Calculated properties

Formula & Symmetry & Case & experiment & Method & Remark & Result \\
\hline
CoNiO4 & - & two-dimensional (2D) nanosheet, uniaxial strain ε_xx = -1%, x ∥ shortest lattice vector & - & PET-OMat-S (machine-learned potential) & - & strain energy 0.983 meV/atom; 2D uniaxial stress σ (positive in tension) -1.383 N/m \\
rhombohedral NaInS2 & R-3m & - & - & PBEsol & - & ε(0) 14.5 \\
monoclinic Bi2TiWO8 & C2 & - & - & PBE & - & average electron effective mass 0.85 m0 \\
monoclinic NaInI2O6 & Pc & under biaxial strain of -0.75% in the (001) plane & - & PBE & - & theoretical lowest direct band-gap energy E_dir 1.012 eV \\
rhombohedral AlBAs2 & R3m & at the lattice parameters of GaBAs2 & - & AM05 & - & theoretical lowest direct band-gap energy E_dir 0.578 eV \\
wurtzite GaN & P63mc & +3% biaxial strain in the (11-20) plane, other dimensions held & unstrained GaN (hexagonal, P63mc): band gap 3.4 eV & GW (G0W0@PBE) & - & theoretical lowest direct band-gap energy E_dir 2.465 eV \\
trigonal Zn3SeTe2 & P-3m1 & - & - & SevenNet-l3i5 (machine-learned potential) & without LO-TO splitting & highest-frequency Γ mode without LO–TO splitting 134 cm^-1 \\
rhombohedral Mg3InGaO6 & R3m & [0001] axis strained uniaxially by -4.5% & - & PBEsol & - & cell length a 3.374 Å; c-axis length 38.81 Å; density 4.602 g/cm3; average distance from each atom to its closest neighbor 1.939 Å; shortest O–X distance (X in the first shell) 1.877 Å; first-shell O bond distance (max.) 2.187 Å \\
rock-salt ZnS & - & - & ZnS (wurtzite, P63mc): density 4 g/cm³ & PBE & - & density 4.891 g/cm3; average distance from each atom to its closest neighbor 2.548 Å; cell length a 5.096 Å; shortest Zn nearest-neighbor distance 2.548 Å \\
trigonal ordered In0.5Al0.5N & P3m1 & - & - & r²SCAN & - & E_form -0.74 eV/atom \\
wurtzite HgTe & P63mc & - & HgTe (F-43m): volume 33.70 Å³/atom (diffraction) & Stillinger-Weber (force field) & - & average volume per atom 33.7 Å³/atom \\
cubic ordered Ba0.5Sr0.5ZrO3 & Fm-3m & - & - & MACE-MPA-0 (machine-learned potential) & - & longitudinal sound velocity v_l (polycrystalline) 6.968 km s⁻¹; speed of sound (shear waves, polycrystal) 3.958 km s⁻¹; Debye temperature from elastic wave velocities 530.0 K \\